scheelite-type ReAgO4, (001) surface plane, 8.7 Å film
functional: PBE0@PBE
theoretical minimum direct band gap: 4.600 eV

Al2InP2As (space group P3m1), (11-20) surface plane, 4.0 Å film
functional: PBE0@PBE
theoretical minimum direct band gap: 3.559 eV

Ga2S3 (space group R-3), (11-20) surface plane, 9.3 Å film
functional: HSE06@PBE
remark: doubtful: the cells may differ in a second way, such as a distortion that only some of them made, so their differences needn't come from the stated change
theoretical minimum direct band gap: 2.002 eV
experiment: bulk Ga2S3 (Cc): band gap = 2.8 eV

ordered Ga0.2Al0.8P (space group R3m)
functional: HSE03
theoretical minimum direct band gap: 2.897 eV

ordered Cd0.5Zn0.5ClBr (space group Cm)
functional: PBE0@PBE
theoretical minimum direct band gap: 5.289 eV

Al2SrSi2 (space group P-3m1), (11-20) surface plane, 12.5 Å film
functional: DFT (PBEsol)
remark: doubtful: the gap is so narrow that the bands may be crossed or inverted
theoretical minimum direct band gap: 0.675 eV

ordered Zn0.5Hg0.5Te (space group R3m), (11-20) surface plane, 9.0 Å film
functional: DFT (PBE)
theoretical minimum direct band gap: 1.027 eV

tetragonal InLiO2, (110) surface plane, 4.6 Å film
functional: HSE06@PBE
theoretical minimum direct band gap: 2.791 eV

zinc-blende Si0.5Ge0.5, (110) surface plane, 21.8 Å film, hydrogen-capped
functional: DFT (LDA)
theoretical minimum direct band gap: 0.834 eV

zinc-blende AlP (space group F-43m), (110) surface plane, 7.8 Å film
functional: PBE+D3(BJ)
theoretical minimum direct band gap: 1.810 eV
experiment: bulk AlP (zincblende, F-43m): smallest direct gap = 3.63 eV (4 K, optical)

β-Ge3N4 (space group P63/m)
functional: GLLB-SC
theoretical minimum direct band gap: 3.636 eV

Pb2SSe (space group R-3m)
functional: revPBE
theoretical minimum direct band gap: 0.531 eV
experiment: PbS0.5Se0.5 (alloy, Fm-3m): band gap = 0.33 eV (300 K)

orthorhombic GeS (space group Pnma)
functional: rev-vdW-DF2
theoretical minimum direct band gap: 1.149 eV
experiment: smallest direct gap = 1.7 eV (single crystal, 20 K, photoreflectance)

Li3PS2Se2 (space group P-421m)
functional: HSE06@PBE
theoretical minimum direct band gap: 3.150 eV

ordered CdSe0.5S0.5 (space group Pmn21), (100) surface plane, 4.3 Å film
functional: HSE06@PBE
theoretical minimum direct band gap: 2.842 eV

Ge2BiSbTe5 (space group Cm), (010) surface plane, 6.0 Å film
functional: DFT (PBEsol)
theoretical minimum direct band gap: 0.646 eV

Al2Ga2SiO8 (space group C2/m), (001) surface plane, 14.9 Å film
functional: DFT (PBEsol)
theoretical minimum direct band gap: 1.754 eV

ordered W0.5Mo0.5S2 (space group Cm)
functional: HSE06@PBE
theoretical minimum direct band gap: 2.079 eV
experiment: W0.5Mo0.5S2 (alloy, 2H, P63/mmc): smallest direct gap = 1.94 eV (80 K, reflectance spectroscopy)

ordered In0.4Ga0.2Al0.4As (space group Cm), (010) surface plane, 6.2 Å film
functional: DFT (LDA)
theoretical minimum direct band gap: 0.672 eV

Bi2OS2 (space group P4/nmm), sheet, 2 layers
functional: DFT (LDA)
theoretical minimum direct band gap: 0.639 eV
experiment: bulk Bi2OS2 (tetragonal layered, CeOBiS2 type, P4/nmm): band gap = 0.99 eV (powder, diffuse reflectance)

AlInHgO4 (space group R3m), (11-20) surface plane, 6.7 Å film
functional: DFT (PBE)
theoretical minimum direct band gap: 1.152 eV

GeSi2N4 (space group P21/m), (010) surface plane, 7.4 Å film
functional: HSE06@PBE
theoretical minimum direct band gap: 2.247 eV

Mg3Zn2HgO6 (space group C2), (100) surface, 9.8 Å film
functional: PBE0+D4
theoretical minimum direct band gap: 3.594 eV

CdTe, (110) surface plane, 9.2 Å film
functional: DFT (PBE)
theoretical minimum direct band gap: 1.548 eV
experiment: bulk CdTe (zincblende, F-43m): band gap = 1.43 eV (298 K)